Simulation summary

[DFT-HSE06] InGa3Te2Se2 in P3m1, at 1 GPa (remark: doubtful: the step to a band edge, which was taken from another method's bands, may not hold here): theoretical E_gap = 0.55 eV
[DFT-PBE] FeNiN in P4/mmm, +1% biaxial strain in the (001) plane: theoretical E_gap = 0.00 eV
[PBE+D4] In8Te2Se3S3 in P3m1: theoretical E_gap = 0.15 eV
[rev-vdW-DF2] α-Hg2MoO4 in C2/c, +1.6% uniaxial strain along [001]: theoretical E_gap = 1.56 eV
[DFT-PBEsol] 3C-SiC in F-43m: theoretical E_gap = 1.24 eV [experiment: band gap 2.3 eV]
[DFT-PBE] Sr2TiIrS6 in I4/m, at 3 GPa: theoretical E_gap = 0.00 eV
[r²SCAN+rVV10] InGaAs2 in R-3m: theoretical E_gap = 0.00 eV [experiment: Ga0.5In0.5As (alloy, F-43m): band gap 0.72 eV (polycrystal, 300 K, direct, n = 5e16 to 2.5e18 cm-3, photoconductivity)]
[DFT-HSE06] cubic perovskite SrTiO3, +1% biaxial strain in the (001) plane: theoretical E_gap = 3.21 eV [experiment: unstrained SrTiO3 (Pm-3m): band gap 3.2 eV (bulk)]
[DFT-HSE06] ZrGeSiO6 in P2: theoretical E_gap = 6.33 eV
[HSE06@PBE] Hf3SiO8 in C2/m, +1% biaxial strain in the (010) plane: theoretical E_gap = 4.50 eV
[r²SCAN+D3(BJ)] low quartz (SiO2): theoretical E_gap = 6.39 eV [experiment: band gap 8.9 eV (hexagonal, direct)]
[GW (G0W0 from PBEsol)] Cs2ClBr in P4/mmm, +3% biaxial strain in the (001) plane: theoretical E_gap = 6.88 eV
[DFT-r2SCAN] wurtzite SiGe in P63mc: theoretical E_gap = 0.66 eV [experiment: Si0.5Ge0.5 (alloy, amorphous): optical gap 1.43 eV (film, hydrogenated a-Si,Ge:H, about 50 at.% Ge, magnetron sputtered, Tauc plot)]
[DFT-PBEsol] Ba2ZrTiO6 in P4/mmm, +2.25% shear strain between [001] and [100]: theoretical E_gap = 2.21 eV [experiment: unstrained Ba2ZrTiO6 (alloy, Pm-3m): band gap 3.3 eV (diffuse reflectance)]
[MS2] GaS in P-6m2: theoretical E_gap = 1.86 eV [experiment: GaS (P63/mmc): band gap 2.5 eV]
[DFT-PBE] PdCo2Pt3Ni2 in P4mm: theoretical E_gap = 0.00 eV
[DFT-PBE] BaCaSn2O6 in P4/mmm, on the lattice of BaCaTi2O6: theoretical E_gap = 2.44 eV
[HSE06@PBE] Sr2HfZrO6 in Fm-3m: theoretical E_gap = 5.39 eV
[DFT-PBEsol] Ga7AlP6Sb2 in Pm, -3% biaxial strain in the (001) plane, other dimensions held (remark: doubtful: the gap is so narrow that the bands may be crossed or inverted): theoretical E_gap = 0.11 eV
[HSE06@PBE] Mo2Se3Te in P-3m1, P-3m1 order with 24% unlike pairs: theoretical E_gap = 0.74 eV [experiment: Mo2Se3Te (alloy, P63/mmc): optical gap 1.42 eV (1 layer, photoluminescence peak)]
[rVV10] TiSiC2 in Pm, Pm order with 67% unlike pairs: theoretical E_gap = 0.43 eV
[DFT-r2SCAN] CsCeO2 in P4/mmm, +2% uniaxial strain along [001], other dimensions held: theoretical E_gap = 0.00 eV
[DFT-PBEsol] NaSb in P21/c: theoretical E_gap = 0.38 eV [experiment: band gap 0.8 eV (monoclinic, approximate)]
[HSEsol] h-BN in P63/mmc: theoretical E_gap = 4.78 eV [experiment: band gap 6.4 eV (hexagonal, approximate)]
[DFT-PBE] CoNiC2O6 in R-3, -1.6% biaxial strain in the (10-10) plane: theoretical E_gap = 0.48 eV
[PBE0@PBE] HfZr3O8 in Pmm2: theoretical E_gap = 6.88 eV
[DFT-HSE06] C in Fd-3m: theoretical E_gap = 5.32 eV [experiment: band gap 5.5 eV (diamond, 298 K)]
[PBE+SOC] WSeTe in P63mc: theoretical E_gap = 0.58 eV
[HSE06@PBE] Bi2Sb2Se3Te3 in Cm: theoretical E_gap = 0.45 eV
[DFT-HSE06] zinc-blende BeSe in F-43m: theoretical E_gap = 3.49 eV [experiment: band gap 4.0 eV]
[DFT-PBEsol] HfTi2V3N6 in C2/m, -1% uniaxial strain along [001]: theoretical E_gap = 0.00 eV
[HSE06@PBE] monoclinic Sr2ZnWO6, -0.75% uniaxial strain along [010]: theoretical E_gap = 4.98 eV